{"formula": "FePt3B4 (iron platinum boride)", "sg": "Pmm2", "case": "in the FeNi3B4 lattice", "xc": "TM", "computed E_gap [eV]": 0.00}
{"formula": "SnPtS4 (tin platinum sulfide)", "sg": "Imma", "xc": "DFT-PBEsol", "computed E_gap [eV]": 0.66}
{"formula": "HfNbS3Te", "sg": "P3m1", "case": "+0.75% [1-100] uniaxial strain", "xc": "MS-B86bl", "computed E_gap [eV]": 0.00}
{"formula": "Ti-Zr-Bi compound TiZr6Bi", "sg": "P3", "xc": "HSEsol", "computed E_gap [eV]": 0.00}
{"formula": "Li2RaGeSe4", "sg": "I-42m", "case": "-2.4% uniaxial strain along [100], other dimensions held", "xc": "DFT-PBEsol", "computed E_gap [eV]": 1.27}
{"formula": "CI3F3Si", "sg": "C2/m", "case": "external pressure of 4.5 GPa", "xc": "DD-RSH-CAM", "computed E_gap [eV]": 4.64}
{"formula": "CrB-type scandium monosilicide", "case": "external pressure of 2 GPa", "xc": "hybrid DFT (HSE06)", "computed E_gap [eV]": 0.00, "measured": "ScSi (Cmcm) at ambient pressure: band gap = 0 eV (metallic, no gap)"}
{"formula": "Ru-Pt-Ni compound Ru3PtNi2", "sg": "P3m1", "xc": "PBEsol+DMFT", "computed E_gap [eV]": 0.00}
{"formula": "BTe3O3F15", "sg": "P6_3/m", "xc": "TPSSh", "computed E_gap [eV]": 5.80}
{"formula": "ordered InP0.4As0.6", "sg": "I-4m2", "xc": "revPBE0", "remark": "doubtful: the k-mesh, or the interpolation on it, may be too coarse", "computed E_gap [eV]": 1.25, "measured": "InP0.4As0.6 (alloy, F-43m): band gap = 0.79 eV (film, 77 K, photoluminescence)"}
{"formula": "Nb-Cu-Al compound NbCu3Al", "sg": "Cmcm", "case": "+1.5% [001] uniaxial strain", "xc": "r²SCAN+SOC", "computed E_gap [eV]": 0.00}
{"formula": "Zr4PdNi", "sg": "I422", "xc": "HSE12", "computed E_gap [eV]": 0.00}
{"formula": "InFeGaF6 (indium iron gallium fluoride)", "sg": "C2", "case": "spiral magnetic structure, 90° turn angle", "xc": "hybrid DFT (HSE06)", "computed E_gap [eV]": 3.55}
{"formula": "LiNbO3-type magnesium titanium trioxide", "case": "+0.75% [1-100] uniaxial strain", "xc": "DFT (LDA)", "computed E_gap [eV]": 3.44, "measured": "unstrained MgTiO3 (geikielite, R-3): band gap = 3.7 eV"}
{"formula": "HfTaSeTe3", "sg": "Pm", "case": "ε_biax = +1% in the (001) plane", "xc": "DFT (r2SCAN)", "computed E_gap [eV]": 0.00}
{"formula": "InAl3S4", "sg": "P63mc", "case": "+3% biaxial strain in the (0001) plane, other dimensions held", "xc": "r²SCAN+D3(BJ)", "computed E_gap [eV]": 1.55}
{"formula": "Al2BN2P", "sg": "P3m1", "xc": "HSEsol", "computed E_gap [eV]": 0.00}
{"formula": "AlHf2NbO8 (aluminum hafnium niobium oxide)", "sg": "I-4m2", "case": "biaxially strained by -2.4% in the (001) plane, cell otherwise fixed", "xc": "hybrid DFT (HSE06)", "computed E_gap [eV]": 4.16}
{"formula": "Nb-Rh compound Nb2Rh", "sg": "Fmmm", "xc": "DFT (r2SCAN)", "computed E_gap [eV]": 0.00}
{"formula": "V-Ni compound VNi5", "sg": "C2/m", "xc": "r²SCAN+rVV10", "computed E_gap [eV]": 0.00}
{"formula": "Cu2Ga2SeTe3", "sg": "P1", "xc": "r²SCANh", "computed E_gap [eV]": 1.21}
{"formula": "Lu4NO3", "sg": "Pm-3m", "xc": "hybrid DFT (HSE06)", "computed E_gap [eV]": 0.00}
{"formula": "CsInTe2 (cesium indium telluride)", "sg": "Ama2", "xc": "WC", "computed E_gap [eV]": 1.53, "measured": "CsInTe2 (I4/mcm): band gap = 2.16 eV"}
{"formula": "Cu2InAlS2Se2", "sg": "P1", "case": "external pressure of 3 GPa", "xc": "SCAN0", "computed E_gap [eV]": 2.80}
{"formula": "Mn-Fe-Ni compound Mn2FeNi6", "sg": "C2/m", "xc": "PBEsol+DMFT", "computed E_gap [eV]": 0.00}
{"formula": "UCo2Si2 (uranium cobalt silicide)", "sg": "Fmmm", "case": "biaxially strained by +3% in the (001) plane, cell otherwise fixed", "xc": "DFT (r2SCAN)", "computed E_gap [eV]": 0.00}
{"formula": "Ni2Se3", "sg": "R-3", "case": "-1% biaxial strain in the (0001) plane", "xc": "WC", "computed E_gap [eV]": 0.00}
{"formula": "Al4N3Sb", "sg": "P-4m2", "xc": "hybrid DFT (HSE06)", "computed E_gap [eV]": 0.00}
{"formula": "Fe2AsTe", "sg": "P63/mmc", "xc": "hybrid DFT (HSE06)", "computed E_gap [eV]": 0.00}
{"formula": "VSnO4 (vanadium tin oxide)", "sg": "Pmc2_1", "xc": "hybrid DFT (HSE06)", "computed E_gap [eV]": 2.66}
{"formula": "MgLaAlO4 (magnesium lanthanum aluminum oxide)", "sg": "Aem2", "xc": "DFT (r2SCAN)", "computed E_gap [eV]": 3.17}
{"formula": "CdHfF6", "sg": "P4/mmm", "case": "-1.5% biaxial strain in the (001) plane", "xc": "DFT-PBEsol", "computed E_gap [eV]": 0.00}